DFT results

crystal; symmetry; system; functional; remark; V/N [A^3/atom]; measured
B20 PtAl; P213; at 8 GPa; optB88-vdW; -; 14.4; -
CuPt-ordered InGaSb2; R3m; -; DFT-PBEsol; -; 31.6; -
Rb2PdC2; P-3m1, #164; -; PET-OMat-S (machine-learned potential); -; 27.4; volume 26.30 Å³/atom (diffraction)
Sr2Ta2Ir4Ga; C2/m, #12; -; optB88-vdW; -; 22.1; -
HfZr2N3; P63/mmc; -; DFT-PBEsol; -; 11.6; -
Ba3Ti2PbO9; Amm2, #38; at a pressure of 16 GPa; DFT-PBE; -; 12.8; -
MoSSe; P-6m2; at 1 GPa; GFN1-xTB (tight binding); doubtful: it relaxed to a cell whose proportions differ from the given one's by over 8%; 18.6; -
ordered Ca0.5Sr0.5TiO3; Pmm2, #25; -; rigid-ion Morse (force field); doubtful; 11.7; -
2H-tungsten(IV) telluride; P63/mmc, #194; -; rev-vdW-DF2; -; 25.5; -
ordered Mg0.75Zn0.25Se; P3m1, #156; -; PET-OMAD-S (machine-learned potential); -; 25.2; -
CdZn5O6; Cm, #8; (100) biaxial strain, ε = -1.2%; PET-OMAD-S (machine-learned potential); -; 12.3; -
Ca2GaVO6; Fm-3m, #225; -; PBE+U; -; 11.3; -
CdGa2SnO6; P-3m1, #164; -; PBE+D3(BJ); -; 12.4; -
L10 PtPd; P4/mmm, #123; -; rVV10; -; 16.0; -
AgCdC12; P6/mmm, #191; -; DFT-PBEsol; -; 14.4; -
Fe13Mn3; P4/mmm, #123; (001) biaxial strain, ε = -0.75%; DFT-PBEsol; -; 10.7; -
GeSi2O6; C2, #5; (001) biaxial strain, ε = -2.4%; SevenNet-l3i5 (machine-learned potential); -; 13.1; -
YZrCo4; F-43m, #216; at a pressure of 15 GPa; PET-OMat-S (machine-learned potential); -; 13.1; -
Ag2CaH2Cl2; P4/mmm; -; PBE+D4; -; 20.7; -
TiNi2In; Fm-3m, #225; (001) biaxial strain, ε = +0.75%; DFT-PBEsol; -; 13.8; -
ditantalum pentoxide; Pmmn, #59; -; DFT-PBE; -; 14.2; Ta2O5 (Pmmm): volume 12.73 Å³/atom (diffraction)
kesterite copper zinc tin selenide; -; (001) biaxial strain, ε = +1.5%; PET-OMAD-S+D3(BJ) (machine-learned potential); -; 22.0; unstrained Cu2ZnSnSe4 (I-42m): volume 22.93 Å³/atom (diffraction)
Ga2S2Te; I41md; +1.6% biaxial strain in the (001) plane; PET-OMat-S+D3(BJ) (machine-learned potential); -; 25.6; -
cubic lead hafnium oxide; -; -; DFT-PBE; -; 14.5; PbHfO3 (Pbam): volume 13.97 Å³/atom (diffraction)
HgGeO3; R32; -; DFT-PBEsol; -; 11.8; -
TlAlO2; Fd-3m, #227; -; PET-MAD-S 1.6 (machine-learned potential); -; 16.0; TlAlO2 (R-3m): volume 14.90 Å³/atom (diffraction)
WSeTe; P-6m2, #187; -; MACE-MPA-0+D3(BJ) (machine-learned potential); -; 22.4; -
rutile ruthenia; -; -; DFT (r2SCAN); -; 10.4; volume 10.46 Å³/atom (diffraction)
Pt2Si3; P63/mmc, #194; -; DFT (r2SCAN); -; 15.9; -
ordered Sn0.5Ge1.5SiN4; Pm, #6; -; PET-OMat-S (machine-learned potential); -; 12.6; -
MgCdZnO3; P1, #1; 69% unlike-species pairs, P1 ordering; DFT-PBEsol; -; 13.2; -
ordered InGa0.5Al0.5Se3; R3, #146; -; PBE+D3; -; 23.8; -